DFT results

Ba3SnO4, sheet, +2% uniaxial strain along a shortest lattice vector / LAK / calculated smallest direct gap 0.877 eV
Li2O (Pn-3m, #224) / DFT-HSE06 / calculated smallest direct gap 4.710 eV
CsCl-type TiAl / DFT (LDA) / volume 15.3 Å³ per atom
FeAlO3 (R32) / DFT-PBEsol (remark: not the ground state) / volume 9.3 Å³ per atom; vs measured: FeAlO3 (Pna21): volume 9.82 Å³/atom (30 K, diffraction)